DFT-PBEsol gives hexagonal La₃CuTiS₇ (P6₃) a frequency of the lowest Γ-point optical mode (negative values denote imaginary frequencies) of 54.60 cm^-1, an average high-frequency dielectric constant of 8.472 and a zero-frequency electronic refractive index (directional average) of 2.911. SevenNet-l3i5 (machine-learned potential) gives trigonal Cd₅HgS₃Se₃ (P3m1) a frequency of the lowest Γ-point optical mode (negative values denote imaginary frequencies) of 19.80 cm^-1. PET-OMat-S (machine-learned potential) gives cubic Mn₆FeAlO₂ (Fm3̄m) a frequency of the lowest Γ-point optical mode (negative values denote imaginary frequencies) of 47.45 cm^-1. EAM (force field) predicts that cubic Co₇Au (Fm3̄m) has a frequency of the lowest Γ-point optical mode (negative values denote imaginary frequencies) of 88.52 cm^-1. DFT-PBEsol predicts that MgBePb2P4 (I-4) has a frequency of the lowest Γ-point optical mode (negative values denote imaginary frequencies) of 59.18 cm^-1. DFT-PBEsol gives β-lithium phosphate (-3% uniaxial strain along [100]) a frequency of the lowest Γ-point optical mode (negative values denote imaginary frequencies) of 151.4 cm^-1, an average high-frequency dielectric constant of 2.582 and a zero-frequency electronic refractive index (directional average) of 1.607. When unstrained Li3PO4 (Pmn21) is measured, the refractive index is 1.557 (at 589 nm, middle principal value, optical mineralogy). CHGNet 0.3.0 (machine-learned potential) gives cubic Pb₂CrWO₆ (Fm3̄m) a frequency of the lowest Γ-point optical mode (negative values denote imaginary frequencies) of -114.1 cm^-1. DFT-PBEsol gives tetragonal ordered InAlAs₀.₅P₂.₅ (I4̄m2) a frequency of the lowest Γ-point optical mode (negative values denote imaginary frequencies) of 49.49 cm^-1. SevenNet-0+D3(BJ) (machine-learned potential) gives trigonal ordered GaTe₀.₅Se₀.₅ (P3m1) a frequency of the lowest Γ-point optical mode (negative values denote imaginary frequencies) of 10.36 cm^-1. DFT-PBEsol gives Sr4Te3S (Pm-3m) (+2% uniaxial strain along [001], other dimensions held) a frequency of the lowest Γ-point optical mode (negative values denote imaginary frequencies) of -40.52 cm^-1, an average high-frequency dielectric constant of 5.869 and a zero-frequency electronic refractive index (directional average) of 2.423. r2SCAN+D3(BJ) gives triclinic C₇H₁₀O₅ (P1) (at 4 GPa) a frequency of the lowest Γ-point optical mode (negative values denote imaginary frequencies) of 105.2 cm^-1. MACE-MPA-0 (machine-learned potential) predicts that orthorhombic Sc₃ZnC (Cmcm) has a frequency of the lowest Γ-point optical mode (negative values denote imaginary frequencies) of 87.04 cm^-1.